{"formula": "vacancy-ordered double perovskite rubidium hexabromostannate", "xc": "SevenNet-l3i5 (machine-learned potential)", "volume [A^3/atom]": 37}
{"formula": "Li₆TeO₆ (lithium orthotellurate)", "sg": "R-3, #148", "case": "(10-11) surface, 5.0 Å thick", "xc": "HSE06@PBE", "CBM depth below vacuum [eV]": 1.8}
{"formula": "ordered AlSb₀.₂₅As₀.₇₅", "sg": "P-42m, #111", "case": "+1.5% biaxial strain in the (001) plane", "xc": "PBEsol", "lattice parameter along the a axis [Å]": 5.891, "c lattice constant [Å]": 5.699}
{"formula": "SnSe2", "case": "neutral Sn vacancy in a sheet, 36-atom cell, Sn-rich", "xc": "PBE", "formation energy E_f [eV]": 4.8}
{"formula": "Ta₃HfNbC₅", "sg": "Cm, #8", "xc": "LAK", "N(E) within ~0.4 eV of EF [states/eV per atom]": 0.564}
{"formula": "ordered Ge₀.₂₅Si₀.₇₅O₂(001)", "sg": "Immm, #71", "case": "9.2 Å thick", "xc": "PBE", "CBM depth below vacuum [eV]": 5.4}
{"formula": "ordered Cd₀.₅Zn₀.₅Te(100)", "sg": "Pmn2₁, #31", "case": "9.0 Å thick", "xc": "BLYP+D3(BJ)", "remark": "doubtful: it includes the strain energy of another functional's geometry", "surface energy per unit area [J/m^2]": 0.5}
{"formula": "tetradymite-type Sb2SeTe2", "sg": "R-3m", "experiment": "volume 30.32 Å³/atom (302 K, diffraction)", "xc": "CHGNet 0.3.0+D3(BJ) (machine-learned potential)", "volume [A^3/atom]": 30}
{"formula": "Bi2MnAlO6", "sg": "R3", "xc": "r2SCAN", "net spin moment [μB per atom]": 0.4}
{"formula": "HfSiO₄ (hafnium silicate)", "sg": "Cmmm, #65", "case": "neutral Si-site vacancy, vs. pure elements, 24 atoms/cell", "xc": "SevenNet-l3i5+D3(BJ) (machine-learned potential)", "formation energy E_f [eV]": 11.9}
{"formula": "BiSbSe₃", "sg": "R3m, #160", "case": "two-dimensional (2D) nanosheet, thickness 1 layer", "xc": "PBE+D3(BJ)", "average nearest-neighbour interatomic distance [Å]": 2.859, "geometric thickness (center to center of the outermost atoms) [Å]": 6.972, "lattice parameter along the a axis [Å]": 4.064}
{"formula": "CsGeCl₃ (cesium germanium chloride)", "sg": "P2₁/m, #11", "xc": "PBE", "remark": "doubtful: it includes the strain energy of another functional's geometry", "heat of formation [eV per atom]": -1.4}
{"formula": "MoSi2-type Zr₂Pd(100)", "case": "8.3 Å thick", "xc": "LDA", "remark": "doubtful: it includes the strain energy of another functional's geometry", "surface energy per unit area [J/m^2]": 2.2}
{"formula": "GaAl₂P₂As", "sg": "P1, #1", "case": "neutral Ga antisite on the Al site (site 2 of 4), 24-site supercell", "xc": "WC", "computed energy gap between occupied and unoccupied states [eV]": 1.396}
{"formula": "SrMgCuSb2", "sg": "P3m1", "case": "(11-20) surface, 8.9 Å film", "xc": "PBE+D3", "workfunction [eV]": 3.4}
{"formula": "Cd₃SSeTe", "sg": "P1, #1", "case": "substitutional Sb on the Te site (site 1 of 2), 1 in every 4 substituted", "xc": "PBE", "ΔE_sub [eV]": 1.3}
{"formula": "ordered Ge₀.₇₅Si₀.₂₅", "sg": "Pmn2₁, #31", "xc": "PBEsol", "remark": "doubtful: the gap is so narrow that the bands may be crossed or inverted", "computed electronic band gap [eV]": 0.1}
{"formula": "ordered CoSi₀.₅Ge₀.₅", "sg": "P2₁, #4", "xc": "PBE", "Si–neighbour distance averaged over the 13 closest atoms [Å]": 2.598, "Ge–neighbour distance averaged over the 13 closest atoms [Å]": 2.614}
{"formula": "HfSnSi₂O₈", "sg": "I-4m2, #119", "case": "substitutional B on the Si site (site 1 of 2), x_B = 25%", "xc": "r2SCAN", "total spin moment per cell [μB]": 1, "maximum spin magnetic moment on a single atom [μB]": 0.154}
{"formula": "L21 NbNi₂Al(110)", "case": "4.2 Å thick", "xc": "LDA", "remark": "doubtful: it includes the strain energy of another functional's geometry", "surface energy per unit area [J/m^2]": 2.5}
{"formula": "LaRu₂P₂(101)", "sg": "I4/mmm, #139", "case": "7.5 Å thick", "xc": "r2SCAN", "N(E) within ~0.2 eV of EF [states/eV per atom]": 0.728}
{"formula": "NiBr₂ (nickel bromide)", "sg": "R-3m, #166", "case": "substitutional In on the Ni site, x_In = 8.33%", "xc": "PBE+D3(BJ)", "total spin moment per cell [μB]": 21, "maximum spin magnetic moment on a single atom [μB]": 1.351}
{"formula": "MgZnV₂F₁₀", "sg": "C2, #5", "xc": "LDA", "remark": "doubtful: it includes the strain energy of another functional's geometry", "heat of formation [eV per atom]": -3.0}
{"formula": "AgAl", "sg": "R-3m", "case": "(11-20) surface, 8.8 Å film", "xc": "PET-MAD-S 1.6 (machine-learned potential)", "surface energy per unit area [J/m^2]": 1.1}